First-principles data

r2SCAN gives AlLaBaO₄ in P2₁2₁2₁ a stiffness matrix element C44 of 49.5 GPa, a stiffness matrix element C55 of 66.0 GPa and a stiffness matrix element C66 of 41.8 GPa.
r2SCAN predicts that GeAs₂O₇ in P-1 (at 600 K) has a lattice thermal conductivity κ_L in the a direction of 4.4 W/(m K), a lattice thermal conductivity along the b axis of 3.1 W/(m K) and a κ_ph ∥ c of 2.7 W/(m K).
r2SCAN gives GaInO₃ II a one-dimensional root-mean-square displacement of oxygen at 0 K of 5.2 pm, a one-dimensional root-mean-square displacement of oxygen at 300 K of 7.1 pm, a one-dimensional root-mean-square displacement of gallium at 0 K of 3.5 pm, a one-dimensional root-mean-square displacement of gallium at 300 K of 5.9 pm, a one-dimensional root-mean-square displacement of indium at 0 K of 3.3 pm and a one-dimensional root-mean-square displacement of indium at 300 K of 6.6 pm.
HSE06 gives CrAlGaF₆ in C2 an electronic dielectric constant of 2.30, a refractive index of 1.52, a linear birefringence of 0.013, an electronic zero-frequency reflectivity R(0) of 0.042 and a clamped-ion polarisability of 9.73 Å³ per formula unit.
PBEsol gives PtMnSb in F-43m a spin polarisation of the current towards the majority spin of 100 %.
r2SCAN+rVV10 predicts that HgMgTe₂ in P3m1 has a r.m.s. amplitude of thermal vibration of Mg along the c-axis at T = 298 K of 0.153 Å, a √⟨u_⊥c²⟩ of Mg at 298 K of 0.151 Å, a r.m.s. amplitude of thermal vibration of Hg along the c-axis at T = 298 K of 0.192 Å, a √⟨u_⊥c²⟩ of Hg at 298 K of 0.198 Å, a r.m.s. amplitude of thermal vibration of Te along the c-axis at T = 298 K of 0.142 Å and a √⟨u_⊥c²⟩ of Te at 298 K of 0.147 Å.
r2SCAN+rVV10 and r2SCAN gives AuAgBaGeS₄ in C2 (remark: signs depend on the cell's orientation) a piezoelectric constant d34 of 8.5 pC/N and a piezoelectric constant d36 of 12.7 pC/N.
r2SCAN+U gives Cr₂Cs₆O₇ in P2₁/c a mean Cs on-site force constant of 41 N/m, a mean Cr on-site force constant of 499 N/m and a mean O on-site force constant of 160 N/m.
r2SCAN+rVV10 gives Ge2TeSe in R3m (at 300 K) a lattice thermal conductivity κ_L in the a direction of 4.0 W/(m K), a lattice thermal conductivity along the b axis of 4.0 W/(m K) and a κ_ph ∥ c of 0.68 W/(m K). Measurements on Ge2TeSe (alloy, R3m) find a thermal conductivity of 1 W/(m K) (300 K, less the electrons' part).
PBEsol+U gives Ru₃Sr₆O₁₄ in P3 a highest LO frequency of the IR-active modes of 796 cm-1.
r2SCAN predicts that ReBa₂NaO₆ in Fm-3m (remark: has imaginary modes) has a softest phonon mode frequency (negative if unstable) of -54 cm-1 and a largest phonon frequency in the Brillouin zone of 837 cm-1.
r2SCAN gives Al₁₂Mo in Im-3 a shortest Mo–Al bond length of 2.71 Å.
r2SCAN gives LuTa3O9 in P21/m a ΔH_f of -3.29 eV atom⁻¹.
r2SCAN + spin-orbit coupling gives conduction electrons in Cu₂SiTe₂Se in Cmc2₁ (remark: The undoped crystal's own electrons and holes change the coefficient by 10 μV/K or more up to 10¹⁹ per cm³ at 600 K and up to 10²⁰ at 900 K, and the second set's often at heavier doping and lower temperature too. Those values hang on the gap, and on giving electrons and holes the same relaxation time. r2SCAN usually makes a gap too narrow. HSE06 gives these bands a gap of 0.94 eV) a Seebeck coefficient S at T = 600 K and doping concentration 1e+18 cm⁻³ of -281 uV/K, a Seebeck coefficient S at T = 600 K and doping concentration 1e+19 cm⁻³ of -405 uV/K, a Seebeck coefficient S at T = 600 K and doping concentration 1e+20 cm⁻³ of -228 uV/K and a Seebeck coefficient S at T = 600 K and doping concentration 1e+21 cm⁻³ of -78 uV/K.
r2SCAN predicts that half-Heusler BiRhHf has a highest LO frequency of the IR-active modes of 213 cm-1.
r2SCAN+U predicts that MnP₂O₇ in P-1 (at 300 K) has a median group speed of heat-carrying modes in the direction of poorest heat conduction of 1.9 km/s and a median τ of heat-carrying phonons along the direction of lowest κ of 6.6 ps.